Computed values

Measurements on unstrained Mn0.50Zn0.50 (alloy, β1, CsCl type, Pm-3m) find an ordered moment of 3.4 μB (for Mn, canted, total Mn moment, neutron diffraction). PBEsol predicts that MnZn (Pm-3m) (-1% biaxial strain in the (110) plane) has a N(E) within ~0.2 eV of EF of 0.513 states/eV per atom, an avg. Fermi velocity vF of 2.820 10⁵ m/s, an electron spin polarization in an energy window around EF of -56.35 %, a maximum spin magnetic moment on a single atom of 2.763 μB, a ΔE vs. the undeformed cell of 2.558 meV/atom and a half-trace of the in-plane stress tensor (compression negative) of -3.201 GPa.
PBE gives C3 Hf4 N1 (No. 166) (-1.2% (11-20) biaxial strain) a N(E) within ~0.2 eV of EF of 0.142 states/eV per atom.
LDA gives Ni2 Pd1 Pt1 Si2 (No. 156) a N(E) within ~0.2 eV of EF of 0.400 states/eV per atom.
r2SCAN gives CoNiGe2 (Pmc21) (+1% biaxial strain in the (100) plane) a N(E) within ~0.2 eV of EF of 0.320 states/eV per atom, a ΔE vs. the undeformed cell of 1.642 meV/atom and a half-trace of the in-plane stress tensor (compression negative) of 1.686 GPa.
vdW-DF-cx gives D023 HfAl3 (+2.25% (100) biaxial strain) a N(E) within ~0.2 eV of EF of 0.279 states/eV per atom.
WC gives Ta2CoCu (P4/mmm) a N(E) within ~0.2 eV of EF of 1.040 states/eV per atom and an avg. Fermi velocity vF of 3.373 10⁵ m/s.
GFN1-xTB (tight binding) gives SnSi3Ge4 (P3m1) (-1% biaxial strain in the (11-20) plane) a N(E) within ~0.2 eV of EF of 0.063 states/eV per atom, a ΔE vs. the undeformed cell of 1.864 meV/atom and a half-trace of the in-plane stress tensor (compression negative) of -1.178 GPa.
TPSS gives TiNbGe2Si2 (F222) a N(E) within ~0.2 eV of EF of 0.282 states/eV per atom.
PBE predicts that Ru (Im-3m) has a N(E) within ~0.2 eV of EF of 1.882 states/eV per atom and an avg. Fermi velocity vF of 3.800 10⁵ m/s.
Experimentally, Li (Im-3m) has a plasma energy of 6.4 eV (by fitting optical data) and a plasma energy of 6.4 eV (Drude fit to optical data). BLYP gives hcp Li a N(E) within ~0.2 eV of EF of 0.489 states/eV per atom, an avg. Fermi velocity vF of 7.609 10⁵ m/s, a direction-averaged Drude plasma frequency of 6.581 eV, an in-plane Drude plasma frequency of 6.578 eV, an intraband plasma frequency ωp (E ∥ c) of 6.587 eV and a ρ0λ averaged over transport directions of 9.367 10⁻¹⁶ Ω m².
PBE gives Co1 Hf1 Ir2 Si4 (No. 6) (-3% (001) biaxial strain) a N(E) within ~0.2 eV of EF of 0.380 states/eV per atom.
LDA predicts that NbMoTiVSi4 (Pmm2) (+1.2% biaxial strain in the (010) plane) has a N(E) within ~0.2 eV of EF of 0.548 states/eV per atom, a ΔE vs. the undeformed cell of 2.651 meV/atom and a half-trace of the in-plane stress tensor (compression negative) of 2.293 GPa.
LDA gives Ge1 Mo1 Si1 (No. 107) (+1.6% (001) biaxial strain) (remark: doubtful: the average over energy may be far from the value at the Fermi level itself, and can even change the other way) a N(E) within ~0.2 eV of EF of 0.110 states/eV per atom.
revTPSS gives Ni3Cu3Sn2 (R3m) a N(E) within ~0.2 eV of EF of 0.454 states/eV per atom.
PBEsol gives C2 In2 La3 Zr3 (No. 115) a N(E) within ~0.2 eV of EF of 0.534 states/eV per atom.
LDA predicts that ZnGePAs (R3m) (-1% biaxial strain in the (0001) plane) has a N(E) within ~0.2 eV of EF of 0.208 states/eV per atom, an avg. Fermi velocity vF of 4.851 10⁵ m/s, a ΔE vs. the undeformed cell of 2.065 meV/atom and a half-trace of the in-plane stress tensor (compression negative) of -1.618 GPa.
PBEsol predicts that V3Te4 (C2/m) has a N(E) within ~0.2 eV of EF of 0.746 states/eV per atom, an electron spin polarization in an energy window around EF of 11.50 % and a maximum spin magnetic moment on a single atom of 1.617 μB.
PW91 gives famatinite-type Cu3AsSe4 (+1.5% biaxial (100) strain at constant perpendicular cell length) a N(E) within ~0.2 eV of EF of 0.480 states/eV per atom.
r2SCAN+rVV10 gives C3 Si2 Ti1 (No. 156) a N(E) within ~0.2 eV of EF of 0.351 states/eV per atom.
PBE gives Al1 Ru2 W1 (No. 225) a N(E) within ~0.2 eV of EF of 1.020 states/eV per atom and an avg. Fermi velocity vF of 2.470 10⁵ m/s.
LDA predicts that Ca1 Pb1 S6 W2 (No. 123) (remark: doubtful) has a N(E) within ~0.2 eV of EF of 0.378 states/eV per atom.
r2SCAN+D3(BJ)-ATM gives TaMoS3Te (P3m1) a N(E) within ~0.2 eV of EF of 0.418 states/eV per atom.
r2SCAN predicts that Fe1 Si1 Y1 (No. 129) has a N(E) within ~0.2 eV of EF of 0.791 states/eV per atom.
PW91 gives Cr1 Fe1 Zn2 (No. 123) (remark: not the ground state) a N(E) within ~0.2 eV of EF of 0.722 states/eV per atom, an avg. Fermi velocity vF of 2.529 10⁵ m/s, an electron spin polarization in an energy window around EF of -31.34 % and a maximum spin magnetic moment on a single atom of 2.679 μB.